With DFT (PBEsol), we obtain for KAs₂ in C2/m, no. 12 a theoretical direct band gap of 0.512 eV.
With HSE06 hybrid DFT, we obtain for a (100) slab of Cs₂SnCl₂I₂ in I4/mmm, no. 139 (thickness t = 13.8 Å) a theoretical direct band gap of 2.526 eV. In experiments on bulk Cs2SnCl2I2 (I4/mmm), the optical gap is 2.62 eV.
Calculations on a (001) slab of HfSnO₄ in P2/c, no. 13 (thickness t = 10.5 Å) with r²SCAN+D3(BJ) yield a theoretical direct band gap of 3.016 eV.
Calculations on the (110) surface of YSc2InN4 in Imma (9.2 Å film) with HSE06 hybrid DFT yield a theoretical direct band gap of 2.281 eV.
With DFT (PBEsol), we obtain for a (010) slab of In₅N₂As₂Sb in Cm, no. 8 (thickness t = 4.0 Å) a theoretical direct band gap of 1.508 eV.
Calculations on CaMg₅Se₆ in C2/m, no. 12 with HISS+SOC yield a theoretical direct band gap of 3.826 eV and a reciprocal of the direction-averaged inverse hole effective mass of 0.381 mₑ.
Calculations on a (110) slab of Ca₂Ni₃O₈ in C2/m, no. 12 (thickness t = 15.0 Å) with r2SCAN meta-GGA yield a theoretical direct band gap of 0.562 eV.
With GW (G0W0 from r²SCAN), we obtain for YScCSe in R3m, no. 160 a theoretical direct band gap of 1.139 eV.
Calculations on the (100) surface of InAl2P2As in I-4m2 (4.0 Å film) with HSE06 hybrid DFT yield a theoretical direct band gap of 2.822 eV.
With HSE06 hybrid DFT, we obtain for a (001) slab of SrAuP in P2₁3, no. 198 (thickness t = 9.8 Å) a theoretical direct band gap of 1.045 eV.
Calculations on the (100) surface of CdHgS2 in P-4m2 (14.5 Å film) with DFT-LDA yield a theoretical direct band gap of 0.639 eV.
Calculations on MgCd₂Se₂Te in P3m1, no. 156 with HSEsol yield a theoretical direct band gap of 1.162 eV.
With EV93, we obtain for KNaHg₂Br₆ in R3̄, no. 148 a theoretical direct band gap of 2.483 eV.
Calculations on the (100) surface of RbAgO2 in Cmcm (4.6 Å film) with HSE06 hybrid DFT yield a theoretical direct band gap of 3.191 eV.
Calculations on a (100) slab of KNaLaNbO₅ in P4/nmm, no. 129 (thickness t = 5.8 Å) with HSE12s yield a theoretical direct band gap of 4.351 eV.
With HISS, we obtain for a (010) slab of Li₅NBr₂ in Immm, no. 71 (thickness t = 14.9 Å) a theoretical direct band gap of 2.562 eV.
Calculations on the (001) surface of ScGaO3 in C2/c (10.6 Å film) with DFT (PBEsol) yield a theoretical direct band gap of 3.249 eV.
Calculations on a (112̄0) slab of SnGe₄Se₄Te in R3m, no. 160 (thickness t = 8.0 Å) with r2SCAN meta-GGA yield a theoretical direct band gap of 1.028 eV.
Calculations on a sheet of epsilon-InSe in P-6m2 (2 layers) with rev-vdW-DF2 yield a theoretical direct band gap of 0.973 eV. When InSe (P-6m2) is measured, the optical gap is 1.9 eV (film, 2 layers, 300 K, photoluminescence).
With HSE06 hybrid DFT, we obtain for the (100) surface of Ba2MgF6 in I4/mmm (4.0 Å film) a theoretical direct band gap of 8.279 eV.
Calculations on a (100) slab of Sn₄GeTe₅ in I4, no. 79 (thickness t = 4.9 Å) with HSE06 hybrid DFT yield a theoretical direct band gap of 0.861 eV.
Calculations on HfPt₂S₂Se₄ in C2/m, no. 12 with HSE06+D3 yield a theoretical direct band gap of 1.870 eV.
Calculations on TiS₂I₂ in P1̄, no. 2 with HSE06+D3 yield a theoretical direct band gap of 1.800 eV.
With HSE06 hybrid DFT, we obtain for the (001) surface of wolframite-type InVO4 in P2/c (4.9 Å film) a theoretical direct band gap of 4.337 eV.